DFT results

AuCu3Sn4 in P-3m1, Ge substituting for Sn (next to 3 Au and 3 Cu), 6.25% Ge by DFT (PBEsol) → lattice parameter a 4.156 Å, unit-cell parameter c 10.21 Å, average nearest-neighbor distance at the 6-coordinate dopant site 2.660 Å, per-atom volume change ΔV/V0 -1.005 %
MnSe in R-3m by DFT (PBEsol) → lattice parameter a 3.753 Å, unit-cell parameter c 9.141 Å
CaC2-II by r2SCAN meta-GGA → lattice parameter a 6.606 Å, b-axis lattice constant 4.172 Å, unit-cell parameter c 7.343 Å, theoretical density 2.196 g/cm³, mean nearest-neighbour distance 1.692 Å, conventional unit-cell parameter β 106.7 deg; vs lab value: a = 6.6, b = 4.19, c = 7.31 Å (83 K, on the paper's own axes), density 2.17 g/cm³ (II, X-ray density)
Ba3CdF8 in Pm, #6, substitutional lutetium impurity at the barium site (Lu_Ba) (site 1 of 3), 1/6 substitution by DFT (PBEsol) → lattice parameter a 6.340 Å, b-axis lattice constant 4.068 Å, unit-cell parameter c 7.787 Å, average nearest-neighbor distance at the 9-coordinate dopant site 2.528 Å, per-atom volume change ΔV/V0 1.544 %
hexagonal VB2, substitutional phosphorus impurity at the boron site (P_B), 1/16 substitution by DFT (PBEsol) → lattice parameter a 3.025 Å, unit-cell parameter c 3.019 Å, average nearest-neighbor distance at the 3-coordinate dopant site 1.862 Å, per-atom volume change ΔV/V0 4.032 %
InGa2Al3N6 in P3m1, Ge substituting for Ga (site 1 of 2), 1 in 6 by DFT (PBEsol) → lattice parameter a 3.196 Å, unit-cell parameter c 15.79 Å, average nearest-neighbor distance at the 4-coordinate dopant site 1.898 Å, per-atom volume change ΔV/V0 0.762 %
InPbTe2 in P4/mmm by DFT (PBEsol) → lattice parameter a 4.456 Å, unit-cell parameter c 6.306 Å, theoretical density 7.655 g/cm³, mean nearest-neighbour distance 3.151 Å, min. internuclear distance 3.151 Å
ordered Ta0.5Nb0.5C in P-6m2, #187, substitutional oxygen impurity at the carbon site (O_C) (next to 3 Nb and 2 Ta), 1/16 substitution by DFT (PBE) → lattice parameter a 3.707 Å, unit-cell parameter c 4.435 Å, average nearest-neighbor distance at the 5-coordinate dopant site 2.224 Å, per-atom volume change ΔV/V0 -0.026 %
ZnBi2Se4 in R-3m, #166 by PBE+D3(BJ) → lattice parameter a 4.039 Å, unit-cell parameter c 37.44 Å, theoretical density 7.528 g/cm³, mean nearest-neighbour distance 2.777 Å, mean interlayer spacing ⟨d⟩ 12.48 Å
ordered Cd0.5Hg0.5S in Cm, #8, substitutional chlorine impurity at the sulfur site (Cl_S) (site 1 of 6), 16.7% Cl-doped by DFT-LDA → lattice parameter a 21.36 Å, b-axis lattice constant 4.213 Å, unit-cell parameter c 6.824 Å, average nearest-neighbor distance at the 4-coordinate dopant site 2.769 Å, per-atom volume change ΔV/V0 4.665 %
ordered Cd0.5Zn0.5S0.75Se0.25 in Pm, #6, substitutional antimony impurity at the sulfur site (Sb_S) (site 2 of 3), 8.33% Sb-doped by r2SCAN meta-GGA → lattice parameter a 7.032 Å, b-axis lattice constant 4.062 Å, unit-cell parameter c 7.085 Å, average nearest-neighbor distance at the 4-coordinate dopant site 2.646 Å, per-atom volume change ΔV/V0 2.106 %
TiTaAl4 in Amm2, #38, substitutional zirconium impurity at the titanium site (Zr_Ti), 25% Zr-doped by r2SCAN meta-GGA → lattice parameter a 4.002 Å, b-axis lattice constant 3.926 Å, unit-cell parameter c 12.27 Å, average nearest-neighbor distance at the 12-coordinate dopant site 2.875 Å, per-atom volume change ΔV/V0 1.806 %